Computed values

PBE gives Cd$_2$Mg$_2$SeTe$_3$ in Amm2, orthorhombic a hole effective mass (harmonic mean over directions) of 0.282 mₑ, a shear modulus (VRH average) of 13.37 GPa and a VRH-averaged elastic modulus E of 35.74 GPa. LAK gives Pt3PdGe4 in Pm (remark: doubtful: it includes the strain energy of another functional's geometry) a ΔH$_f$ of -0.40 eV/atom. PET-MAD-S 1.6 (machine-learned potential) gives SrS2 in I4/mmm a V/N of 26.0 Å3/atom. HSE06@PBE gives ordered Hf$_{0.75}$Zr$_{0.25}$O$_2$ in Amm2, orthorhombic (+1% uniaxial strain along [001]) a computed min. direct gap of 6.479 eV. PW91 gives CuPtCo in P3m1, trigonal (remark: doubtful: it includes the strain energy of another functional's geometry) a ΔH$_f$ of 0.06 eV/atom. r2SCAN predicts that SnPbTe$_2$ in Pmma, orthorhombic (-1% biaxial strain in the (001) plane) has a lattice constant a of 7.812 Å, a lattice parameter b of 4.437 Å, a unit cell dimension c of 7.836 Å, a D$_{calc}$ of 7.105 g/cm³, an avg. NN distance r$_{NN}$ of 3.218 Å and a min. Sn–1NN distance of 3.196 Å. GFN1-xTB (tight binding) predicts that rock-salt TiN in Fm-3m (+1.8% shear strain between [110] and [001]) has a strain energy per atom of 0.975 meV per atom and a shear stress of 1.873 GPa. PBE predicts that Hf$_3$SrBa$_2$O$_9$ in P4/mmm, tetragonal (remark: doubtful) has a hole effective mass (harmonic mean over directions) of 1.194 mₑ. PBEsol gives Hf$_2$MgO$_5$ in Cmcm, orthorhombic a lattice constant a of 3.935 Å, a lattice parameter b of 10.26 Å, a unit cell dimension c of 10.36 Å, a D$_{calc}$ of 7.329 g/cm³, an avg. NN distance r$_{NN}$ of 2.008 Å and a min. Hf–1NN distance of 1.966 Å. MACE-MPA-0 (machine-learned potential) predicts that CoRh2CuAl8 in Cmmm has a V/N of 16.2 Å3/atom. r2SCAN gives AlCuAg in C2/m, monoclinic (+3% biaxial strain in the (001) plane) a lattice constant a of 9.349 Å, a lattice parameter b of 2.945 Å, a unit cell dimension c of 6.745 Å, a D$_{calc}$ of 7.552 g/cm³, an avg. NN distance r$_{NN}$ of 2.595 Å and a min. Al–1NN distance of 2.559 Å. HSE06@PBE predicts that YLuTa2O8 in P2 (+3% biaxial strain in the (001) plane, other dimensions held) has a computed bandgap energy of 6.04 eV. LDA gives HgMoTa$_2$ in Fm$\bar{3}$m, cubic (remark: doubtful) a D(E$_F$) of 0.278 states/eV per atom. MACE-MPA-0 (machine-learned potential) predicts that willemite-II Si$_3$N$_4$ (remark: without LO-TO splitting) has a maximum zone-center phonon frequency (no LO-TO splitting) of 919 cm⁻¹. Experiment gives Si3N4 (P63/m) a highest zone-centre phonon of 1047 cm⁻¹ (Raman). LDA predicts that CoFeCa$_2$O$_6$ in Fm$\bar{3}$m, cubic has a V/N of 9.9 Å3/atom. PBEsol gives a nanosheet of VO$_2$ (on the lattice of NbO2) an avg. NN distance r$_{NN}$ of 2.024 Å, a thickness t measured between outermost atomic centres of 2.192 Å and an avg. NN distance at the V site (6 neighbors) of 2.024 Å. PBEsol gives ThCr2Si2-type Fe$_2$BaAs$_2$ (remark: doubtful) an electronic density of states near the Fermi level (within about 0.2 eV) of 0.662 states/eV per atom. PBEsol predicts that GaCuO$_2$ in P$\bar{6}$m2, hexagonal has a V/N of 11.3 Å3/atom. In the lab, GaCuO2 (R-3m) shows a volume of 11.32 Å³/atom (diffraction). SevenNet-l3i5 (machine-learned potential) predicts that HfVSiGe in Pmm2 (remark: doubtful: it relaxed to a cell whose proportions differ from the given one's by over 8%; without LO-TO splitting) has a maximum zone-center phonon frequency (no LO-TO splitting) of 385 cm⁻¹. PET-OMat-S (machine-learned potential) predicts that WO$_3$ in Pbca, orthorhombic (+1% uniaxial strain along [001]) (remark: doubtful) has a V/N of 14.4 Å3/atom. In experiments on unstrained WO3 (P21/c), the volume is 13.24 Å³/atom (diffraction). SevenNet-l3i5 (machine-learned potential) gives PtRh in R$\bar{3}$m, rhombohedral (-1.5% biaxial strain in the (10-10) plane) a V/N of 14.8 Å3/atom. PET-OMAD-S (machine-learned potential) predicts that InS in P6$_3$/mmc, hexagonal (remark: doubtful: it includes the strain energy of another functional's geometry) has a ΔH$_f$ of -0.53 eV/atom. In experiments on InS (Pnnm), the formation enthalpy is -138.1 kJ/mol (298.15 K). LDA predicts that ScP$_2$S$_4$I in P4/mmm, tetragonal has an electronic density of states near the Fermi level (within about 0.2 eV) of 0.293 states/eV per atom. PBEsol gives ordered Sn$_{0.5}$Ge$_{0.25}$Si$_{0.25}$ in P$\bar{4}$m2, tetragonal a V/N of 27.7 Å3/atom.